Calculated properties

formula & symmetry & theory & result & measured \\
\hline
CaSi(PO$_4$)$_2$ & #147 & r2SCAN meta-GGA & nearest neighbours (P–O) 1.50 Å; nearest neighbours (Si–O) 1.76 Å; nearest neighbours (Ca–O) 2.71 Å & - \\
AuCu3-type NdPt$_3$ & - & r2SCAN meta-GGA & volume 18.2 Å³/atom & volume 16.72 Å³/atom (diffraction) \\
Sc$_2$ZnGa$_3$ & #69 & r2SCAN meta-GGA & resistivity times mean free path along worst axis 15.5 ×10⁻¹⁶ Ω m² & - \\
Cs$_2$GeOS$_2$ & #12 & r2SCAN+rVV10 & distance to the next valence band 0.00 eV & - \\
Rb2TiI4Br2 & C2/m & r2SCAN+rVV10 & field gradient Vzz (Rb) -0.64 ×10²¹ V/m²; field gradient's asymmetry (Rb) 0.14; quadrupole coupling size (Rb) 2.06 MHz; highest NQR line (Rb) 1.03 MHz; field gradient Vzz (Ti) -3.02 ×10²¹ V/m²; field gradient's asymmetry (Ti) 0.21 & - \\
K$_4$PaPu$_3$S$_8$ & #166 & r2SCAN+rVV10 & sizes of spin moments (with spin-orbit coupling, Pa) 0.93 μB; sizes of spin moments (with spin-orbit coupling, Pu) 4.72 μB; net spin moment (with spin-orbit coupling) 16.46 μB per formula unit & - \\
CaGaF$_5$ & #19 & r2SCAN meta-GGA & electron mass (along c) 0.61 m_e; electron mass (along a) 0.63 m_e; electron mass (along b) 0.64 m_e & - \\
Pt$_2$ZnAl$_3$ & #26 & r2SCAN meta-GGA & wavelength (dip in reflectance) 530 nm; reflectance (dip in reflectance) 44 % & - \\
Nb$_3$WMo$_4$ & #123 & r2SCAN meta-GGA & shear modulus 95.0 GPa; Young's modulus 252 GPa; Poisson ratio 0.33; density 10.7 g/cm³; hydrostatic bulk modulus 242 GPa; universal anisotropy index 0.56 & - \\
Nb$_2$Rh$_3$Pt$_3$ & #47 & r2SCAN meta-GGA & mean Bader basin volume (Nb) 11.8 Å³; mean Bader basin volume (Rh) 15.0 Å³; mean Bader basin volume (Pt) 17.2 Å³ & - \\
IrPtIn$_2$ & #123 & r2SCAN meta-GGA & states at Fermi level with spin-orbit coupling 0.24 per eV per atom & - \\
Hf$_3$Sn$_2$S$_8$ & #12 & r2SCAN meta-GGA & mean electron mass 0.58 m_e & - \\